Calculated properties

When ordered Sn0.25Si0.25Ge0.5 [R3m] is calculated with DFT-LDA, the density of states within about 0.2 eV of the Fermi level is 0.032 states/eV per atom.
We ran DFT (PBEsol) on V5C2N3 [R-3m] (using the Nb5C2N3 cell parameters) and found that its density of states within about 0.2 eV of the Fermi level is 1.067 states/eV per atom, its spin polarisation near the Fermi level is 42.02 % and its largest spin moment on one atom is 1.054 μB.
We ran LAK on LaBiTi2O6 [P4/mmm] (at a pressure of 12 GPa) and found that its density of states within about 0.2 eV of the Fermi level is 0.596 states/eV per atom.
When Mo2Pt3Pd [Pmm2] ((001) biaxial strain, ε = -1%) is calculated with DFT (PBEsol), the density of states within about 0.2 eV of the Fermi level is 0.597 states/eV per atom, the energy relative to the unstrained cell is 5.804 meV/atom and the mean in-plane stress, positive in tension is -6.130 GPa.
We ran GFN1-xTB (tight binding) on NbWS4 [Cm] (+1.8% shear strain between [001] and [010]) and found that its density of states within about 0.2 eV of the Fermi level is 0.720 states/eV per atom, its energy relative to the unstrained cell is 0.866 meV/atom and its shear stress is 0.957 GPa.
When face-centered cubic Al is calculated with r2SCAN meta-GGA, the density of states within about 0.2 eV of the Fermi level is 0.361 states/eV per atom, the mean Fermi velocity is 15.25 10⁵ m/s, the shear modulus (Hill average) is 47.25 GPa, the Young's modulus (Hill average) is 121.6 GPa, the Poisson's ratio (Hill average) is 0.287 and the longitudinal speed of sound in a polycrystal is 7.466 km/s. Measurements on it find a shear modulus of 26 GPa (typical value), a Young's modulus of 69 GPa (293 K), a Poisson's ratio of 0.35 (polycrystal, 295 K) and a longitudinal speed of sound of 6300 m/s (293 K).
We ran WC on ZrMoN2 [P-3m1] and found that its density of states within about 0.2 eV of the Fermi level is 0.300 states/eV per atom and its mean Fermi velocity is 3.691 10⁵ m/s.
When YPd2Sb2 [P4/nmm] is calculated with DFT (PBE), the density of states within about 0.2 eV of the Fermi level is 0.509 states/eV per atom.
We ran DFT (PBE) on CoNiAs2 [P-3m1] and found that its density of states within about 0.2 eV of the Fermi level is 0.675 states/eV per atom and its mean Fermi velocity is 4.373 10⁵ m/s.
We ran DFT (PBE) on ordered NbAs0.5P0.5 [Imm2] ((001) biaxial strain, ε = +1%) (remark: doubtful) and found that its density of states within about 0.2 eV of the Fermi level is 0.182 states/eV per atom.
We ran DFT-LDA on ordered Ta0.25Nb0.75N [R-3m] (at a pressure of 1.5 GPa) and found that its density of states within about 0.2 eV of the Fermi level is 0.453 states/eV per atom.
When SrRu2GeO6 [P4/mmm] (at a pressure of 2 GPa) is calculated with WC (remark: doubtful), the density of states within about 0.2 eV of the Fermi level is 0.495 states/eV per atom and the largest spin moment on one atom is 0.849 μB.
When PdAu3Sn [P3m1] ((0001) biaxial strain, ε = -0.75%) is calculated with revTPSS, the density of states within about 0.2 eV of the Fermi level is 0.429 states/eV per atom.
We ran DFT-LDA on 4H-Ag [P63/mmc] (initial symmetry P63/mmc) and found that its density of states within about 0.2 eV of the Fermi level is 0.264 states/eV per atom, its shear modulus (Hill average) is 38.54 GPa, its Young's modulus (Hill average) is 105.6 GPa, its energy relative to the fcc structure is 2.77 meV/atom, its Poisson's ratio (Hill average) is 0.370 and its longitudinal speed of sound in a polycrystal is 4.121 km/s. Experimentally, Ag (Fm-3m) has a Young's modulus of 82.7 GPa (293 K, isotropic aggregate), a Poisson's ratio of 0.367 (isotropic) and a longitudinal speed of sound of 3600 m/s (typical value). Experimentally, Ag (fcc, Fm-3m) has a shear modulus of 30.3 GPa.
We ran rev-vdW-DF2 on ordered Ge0.5Sn1.5C3 [R3m] and found that its density of states within about 0.2 eV of the Fermi level is 0.180 states/eV per atom.
We ran DFT (PBEsol) on Ti2CuAl [P4/mmm] ((001) biaxial strain, ε = +1%) and found that its density of states within about 0.2 eV of the Fermi level is 0.977 states/eV per atom.
When GaSn [P63/mmc] is calculated with DFT-LDA, the density of states within about 0.2 eV of the Fermi level is 0.438 states/eV per atom and the mean Fermi velocity is 10.79 10⁵ m/s.
We ran DFT (PBEsol) on HfTi2N3 [I4/mmm] and found that its density of states within about 0.2 eV of the Fermi level is 0.360 states/eV per atom.
We ran LDA (VWN) on L10 AuAg [P4/mmm] (+1% biaxial strain in the (100) plane, other dimensions held) and found that its density of states within about 0.2 eV of the Fermi level is 0.252 states/eV per atom and its mean Fermi velocity is 11.29 10⁵ m/s.
When CoPt [Imm2] is calculated with DFT (PBEsol), the density of states within about 0.2 eV of the Fermi level is 1.084 states/eV per atom, the spin polarisation near the Fermi level is -56.69 % and the largest spin moment on one atom is 1.882 μB. Measurements on CoPt (P4/mmm) find an ordered moment of 1.7 μB (powder, for Co, neutron diffraction).
When Li2TiTa [Pmm2] is calculated with RPBE, the density of states within about 0.2 eV of the Fermi level is 0.679 states/eV per atom and the mean Fermi velocity is 4.118 10⁵ m/s.
We ran AM05 on double perovskite La2CrFeO6 [R-3] (under uniaxial strain of -3% in the [0001] direction, other dimensions fixed) (remark: not the ground state) and found that its density of states within about 0.2 eV of the Fermi level is 0.571 states/eV per atom, its spin polarisation near the Fermi level is 18.95 % and its largest spin moment on one atom is 3.778 μB.
We ran PW91 on YAlS3 [Pm-3m] (at a pressure of 2.5 GPa) (remark: doubtful) and found that its density of states within about 0.2 eV of the Fermi level is 0.109 states/eV per atom.
When Cd3Bi2 [Pn-3m] is calculated with DFT (PBE) (remark: doubtful), the density of states within about 0.2 eV of the Fermi level is 0.393 states/eV per atom.